First-principles data

When the orthorhombic RuTeSe(010) surface in Pbca is calculated with r2SCAN, the surface energy is 0.83 J/m^2. We ran r2SCAN on the (100) surface plane of cubic NiBe₃ intermetallic in Fm3̄m (treated as non-magnetic) and found that its surface energy is 2.36 J/m^2. When rhombohedral Tl₃In₃WO₁₂ (thallium indium tungsten oxide) in R3 is calculated with r2SCAN, the mean atomic volume is 12.9 Å3/atom. When rhombohedral niobium(III) oxide in R3̄c is calculated with r2SCAN, the E(lowest non-FM order) − E(FM) is 18 meV per magnetic atom. We ran HSE06 on monoclinic TiTeO₅ in P2₁/c and found that its calculated minimum vertical gap between the valence and conduction bands is 3.79 eV and its bandgap calculated with spin–orbit coupling (SOC) is 3.65 eV. We ran r2SCAN on tetragonal Au₄Al₃ intermetallic in I4/mmm and found that its total magnetic moment per atom is 0.00 μ_B/atom. When CaAl2SiN4 in P21 is calculated with r2SCAN, the B_0 is 176 GPa. We ran r2SCAN on hexagonal NaTi₂TaN₄ (sodium titanium tantalum nitride) in P6₃/mmc and found that its heat of formation is -1.50 eV per atom. When monoclinic Al(NH₃)(NH₂)F₂ in Pc is calculated with HSE06, the calculated minimum vertical gap between the valence and conduction bands is 6.91 eV. When orthorhombic Cu₂MgSiTe₄ in Pmn2₁ is calculated with r²SCAN+rVV10, the heat of formation is -0.31 eV per atom. When monoclinic NaLiZn₄Ta₄F₃₀ in P2/c is calculated with HSE06, the bandgap calculated with spin–orbit coupling (SOC) is 6.63 eV. We ran r2SCAN on rhombohedral Zr₂VAl₃ intermetallic in R3̄m and found that its shear elastic modulus is 94 GPa and its Young's modulus is 223 GPa. We ran DD-RSH-CAM on Ga2AlGe3As3O18 in P312 (against: GaN) and found that its calculated DD-RSH-CAM band gap is 5.58 eV. When tetragonal MoIn₃₂Sn₁₅Te₁₆ (molybdenum indium tin telluride) in P4̄ is calculated with r²SCAN+rVV10, the B_0 is 38 GPa. When cubic Mn₂Ti₃O₈ (manganese titanium oxide) in P4₃32 (ion: Cu, by: interstitial, directions: 1) is calculated with a learned potential (on structures that it relaxed and DFT didn't), the lowest barrier to long-range interstitial Cu migration from a machine-learned interatomic potential is 2.01 eV. When the (010) surface plane of orthorhombic Ba₂PbO₂(SO₄) in Cmc2₁ is calculated with r2SCAN, the ionization potential (IP) is 4.73 eV. When the (001) surface plane of tetragonal Ag₂CuO₄ (silver copper oxide) in I4₁/a is calculated with r²SCAN+U+rVV10, the surface energy is 0.63 J/m^2. Experimentally, PdSn2 (I41/acd) has a volume of 21.37 Å³/atom (diffraction). We ran r2SCAN on cubic PdSn₂ intermetallic in Pm3̄m and found that its mean atomic volume is 22.4 Å3/atom. When the (101̄7) surface plane of rhombohedral MgHfAs₂ (magnesium hafnium arsenide) in R3̄m is calculated with PBEsol, the surface energy is 0.79 J/m^2. When cubic HfTcRhIn intermetallic in F4̄3m is calculated with r2SCAN, the heat of formation is -0.49 eV per atom. Experiment gives CdTe (F-43m) a density of 5.86 g/cm³ (cubic) and a cohesive energy of 2.06 eV per atom (heats of formation). When zinc-blende CdTe in F-43m is calculated with r2SCAN, the density is 5.65 g/cc, the E_compound − E_competing phases is -333 meV per atom and the E_coh per atom is 2.24 eV per atom. When monoclinic Cs₂PbSe₂ (cesium lead selenide) in P2₁/c is calculated with r²SCAN+rVV10, the density is 5.10 g/cc, the E_compound − E_competing phases is 20 meV per atom and the E_coh per atom is 3.10 eV per atom. We ran r2SCAN on the tetragonal Li₄Zn₅Ga₂SiAs₈(110) surface in P4̄2m and found that its surface energy is 0.59 J/m^2. When rhombohedral Pt₃Au intermetallic in R3m is calculated with r2SCAN, the heat of formation is 0.02 eV per atom. When the (010) surface of Al5As3Se3 in Pmc21 is calculated with r²SCAN+rVV10, the surface energy is 0.65 J/m^2. We ran r2SCAN on the (211̄) surface plane of monoclinic La₂YScO₆ (lanthanum yttrium scandium oxide) in P2₁/c and found that its ionization potential (IP) is 5.88 eV. When a neutral iridium vacancy (VIr) in hexagonal YIr₃ intermetallic in P6₃/mmc (under iridium-rich conditions) is calculated with r2SCAN, the defect formation enthalpy ΔH_f is 0.35 eV. When hexagonal RbHf₃N₄ (rubidium hafnium nitride) in P6̄m2 is calculated with a learned potential, on slabs that it relaxed and DFT didn't, the surface area share of the dominant form in the equilibrium morphology (slabs relaxed by ML potential, not DFT) is 57 %, the equilibrium morphology elongation (slabs optimised with an ML potential, not with DFT) is 1 and the Wulff shape sphericity (MLIP-relaxed slabs, no DFT relaxation) is 0.76. Experiment gives ZnO (P63mc) a band gap of 3.34 eV. Experiment gives ZnO (hexagonal (6mm), P63mc) a density of 5.68 g/cm³ (single crystal). We ran HSE06 on orthorhombic zinc oxide in Immm and found that its calculated minimum vertical gap between the valence and conduction bands is 2.40 eV, its density is 4.86 g/cc and its E_compound − E_competing phases is 84 meV per atom. We ran r2SCAN on the (211) surface of PdBi3 in Im-3 and found that its surface energy is 0.54 J/m^2. When monoclinic Ga₃AlTa₂Sb₂O₁₆ in P2 (carriers: electrons) is calculated with HSE06 with spin-orbit coupling where it matters, at 300 K, the HSE06 electron DOS mass is 0.64 mₑ. When cubic Li₄SrCu₃F₁₂ (lithium strontium copper fluoride) in Im3̄ is calculated with r2SCAN, the shear elastic modulus is 45 GPa and the Young's modulus is 113 GPa.